Simulation summary

| Compound | Symmetry | lab value | Functional | Result |
|---|---|---|---|---|
| TlNaO$_{2}$ | R$\bar{3}$m | - | HSE06 | net spin moment 0.00 μB per atom |
| Be$_{2}$SrK$_{2}$H$_{8}$ | R$\bar{3}$m | - | r2SCAN+rVV10 | formation energy -0.44 eV per atom |
| Ru3B | P-6m2 | - | r²SCAN | net spin moment 0.00 μB per atom |
| Mg$_{4}$RbSb$_{3}$ | P4/mmm | - | r2SCAN+rVV10 | formation energy -0.60 eV per atom |
| rhombohedral perovskite caesium germanium iodide | - | - | an independent-particle absorption spectrum (r2SCAN+rVV10, shifted to HSE06's gap) | photovoltaic efficiency limit for an absorber thickness of 100 nm 20.1 %; birefringence value (Δn) at λ = 589 nm 0.087; refractive index at 589 nm 3.18; computed optical absorption edge minus bandgap 0.11 eV |
| In$_{2}$YbSr$_{2}$H$_{2}$ | I4/mmm | - | r²SCAN | volumetric mass density 5.64 g/cm³; signed distance to the hull of all other phases (positive above) 13 meV per atom; E$_{coh}$ 2.77 eV per atom; D(E$_{F}$) 0.43 per eV per atom |
| cadmium silicon arsenide | P$\bar{4}$m2 | CdSiAs2 (I-42d): band gap 1.55 eV | HSE06 | computed E$_{g}$ 0.31 eV |
| Rh$_{2}$NbB$_{2}$ | P4/mbm | - | r²SCAN | net spin moment 0.00 μB per atom |
| chlorosodalite (Al$_{3}$Na$_{4}$Si$_{3}$O$_{12}$Cl) | - | - | r²SCAN | ε$_{∞}$ (r2SCAN) 2.21 |
| CuAu-ordered Ga$_{0.5}$Al$_{0.5}$As | - | - | HSE06 | computed smallest direct band-gap energy E$_{g}$,dir 1.82 eV |
| calcium hexafluorozirconate | R$\bar{3}$ | - | HSE06 | computed E$_{g}$ 9.46 eV |
| FeHfNaH$_{6}$ | F$\bar{4}$3m | - | r²SCAN | maximum local magnetic moment 0.58 μB; μ_0M_s 0.00 T; magnitude of the spin polarization at the Fermi level 0.0 %; energy gain of the FM state over the most stable alternative spin configuration -6.1 meV per magnetic atom |